## Fe2Pt3Ni (P2/m)
EAM (force field) results
average volume per atom: 12.8 Å^3/atom

## cubic perovskite strontium zirconate
LAK results
average volume per atom: 14.6 Å^3/atom
observed: SrZrO3 (Pnma): volume 13.79 Å³/atom (diffraction)

## ordered KCl$_{0.8}$I$_{0.2}$ (No. 123)
DFT-PBE results
calculated band gap: 3.83 eV

## silicon carbide (No. 166), uniaxial [11$\bar{2}$0] strain of -0.8%
DFT-PBE results
remark: without LO-TO splitting
highest-frequency Γ mode without LO–TO splitting: 881 cm^-1
observed: unstrained SiC (3-layer polytype, F-43m): highest zone-centre phonon 795 cm⁻¹ (Raman)

## Al$_{2}$HfO$_{6}$Sr (No. 121)
SevenNet-l3i5 (machine-learned potential) results
average volume per atom: 10.3 Å^3/atom

## CaCu$_{2}$O$_{2}$ (No. 141), external pressure of 20 GPa
DFT-PBE results
volume change: -17.06 %

## RePt9 (P-6m2)
PET-OMat-S (machine-learned potential) results
remark: without LO-TO splitting
highest-frequency Γ mode without LO–TO splitting: 198 cm^-1

## Mo$_{2}$S$_{8}$TaW (No. 25), uniaxial [001] strain of -0.8%
PBE+D3(BJ) results
average volume per atom: 17.5 Å^3/atom

## AlFe$_{2}$O$_{9}$Sb$_{3}$ (No. 65)
DFT-PBEsol results
formation energy per atom: -1.34 eV/atom

## Br$_{4}$LiSb (No. 166)
PBE+D3(BJ) results
theoretical density: 4.701 g/cm3
average nearest-neighbor distance: 2.832 Å
cell parameter a: 4.103 Å
lattice parameter c: 32.58 Å
average nearest-neighbor distance at the 6-coordinate Sb site: 2.899 Å

## ordered Ta$_{0.5}$Nb$_{0.5}$C (No. 187), external pressure of 5 GPa
DFT-PBEsol results
average volume per atom: 12.7 Å^3/atom

## O$_{6}$RuSr$_{2}$Zr (No. 123)
rSCAN results
remark: not the ground state
magnetic moment per atom: 0.20 μ_B/atom